Simulation summary

When LuYO4 [Cm, no. 8] is calculated with r2SCAN meta-GGA (remark: without LO-TO splitting), the highest Γ-point phonon frequency is 909 1/cm. When Al3LuC3 [P63/mmc, no. 194] is calculated with r2SCAN meta-GGA (remark: without LO-TO splitting), the highest Γ-point phonon frequency is 847 1/cm. We ran r2SCAN meta-GGA on Ba(IO3)2·H2O [C2/c, no. 15] (remark: has imaginary modes; without LO-TO splitting) and found that its highest Γ-point phonon frequency is 3583 1/cm. We ran r2SCAN meta-GGA on IrGd2O6 [P212121, no. 19] (remark: without LO-TO splitting) and found that its highest Γ-point phonon frequency is 750 1/cm. When Sc2O2S [P63/mmc] is calculated with r2SCAN meta-GGA (remark: without LO-TO splitting), the highest Γ-point phonon frequency is 624 1/cm. We ran r2SCAN meta-GGA on ordered Mg0.5Zn0.5Se [P3m1, no. 156] (remark: has imaginary modes; without LO-TO splitting) and found that its highest Γ-point phonon frequency is 266 1/cm. We ran r2SCAN meta-GGA on Mg2Te3O8 [C2/c] (remark: without LO-TO splitting) and found that its highest Γ-point phonon frequency is 785 1/cm. When Cr2Mn3Si3O12 garnet is calculated with r2SCAN+U (remark: without LO-TO splitting), the highest Γ-point phonon frequency is 1013 1/cm. When magnesium metaborate (MgB2O4) [C2/c, no. 15] is calculated with r2SCAN meta-GGA (remark: without LO-TO splitting), the highest Γ-point phonon frequency is 1144 1/cm. When Cu2CoAs2O8 [P-1, no. 2] is calculated with r2SCAN+U (remark: without LO-TO splitting), the highest Γ-point phonon frequency is 858 1/cm. When C5H4CuN3O [Pnma, no. 62] is calculated with r2SCAN+rVV10 (remark: without LO-TO splitting), the highest Γ-point phonon frequency is 3193 1/cm. When brownmillerite tetracalcium aluminoferrite is calculated with r2SCAN+U (remark: without LO-TO splitting), the highest Γ-point phonon frequency is 805 1/cm. When tetragonal strontium titanate is calculated with r2SCAN meta-GGA (remark: has imaginary modes; without LO-TO splitting), the highest Γ-point phonon frequency is 835 1/cm. Measurements on SrTiO3 (cubic perovskite, Pm-3m) find a highest zone-centre phonon of 546 cm⁻¹ (earlier experimental reports). When FeAg2GeS4 [I-4, no. 82] is calculated with r2SCAN meta-GGA (remark: without LO-TO splitting), the highest Γ-point phonon frequency is 367 1/cm. When C12H12CdCl2N2O2 [P-1, no. 2] is calculated with r2SCAN+rVV10 (remark: without LO-TO splitting), the highest Γ-point phonon frequency is 3201 1/cm. We ran r2SCAN+rVV10 on V2MoSe4S2 [P3m1] (remark: has imaginary modes; without LO-TO splitting) and found that its highest Γ-point phonon frequency is 454 1/cm. When KAuSe2 [P4/mbm] is calculated with r2SCAN+rVV10 (remark: without LO-TO splitting), the highest Γ-point phonon frequency is 227 1/cm. Experimentally, it has a highest zone-centre phonon of 231 cm⁻¹ (far-infrared absorption). When RbNa3Li12Si4O16 [I4/m] is calculated with r2SCAN meta-GGA (remark: without LO-TO splitting), the highest Γ-point phonon frequency is 960 1/cm. We ran r2SCAN meta-GGA on γ-magnesium hydride [Pbcn, no. 60] (remark: without LO-TO splitting) and found that its highest Γ-point phonon frequency is 1494 1/cm. When strontium orthoborate (Sr3(BO3)2) [Pnnm, no. 58] is calculated with r2SCAN meta-GGA (remark: without LO-TO splitting), the highest Γ-point phonon frequency is 1256 1/cm. We ran r2SCAN meta-GGA on YSiF7 [P21, no. 4] (remark: without LO-TO splitting) and found that its highest Γ-point phonon frequency is 744 1/cm. When Er2CuGe4O12 [P-1] is calculated with r2SCAN meta-GGA (remark: without LO-TO splitting), the highest Γ-point phonon frequency is 891 1/cm. When V2ZnS4 [Ima2, no. 46] is calculated with r2SCAN meta-GGA (remark: without LO-TO splitting), the highest Γ-point phonon frequency is 398 1/cm. We ran r2SCAN meta-GGA on Ga5Pd [I4/mcm, no. 140] (remark: without LO-TO splitting) and found that its highest Γ-point phonon frequency is 264 1/cm.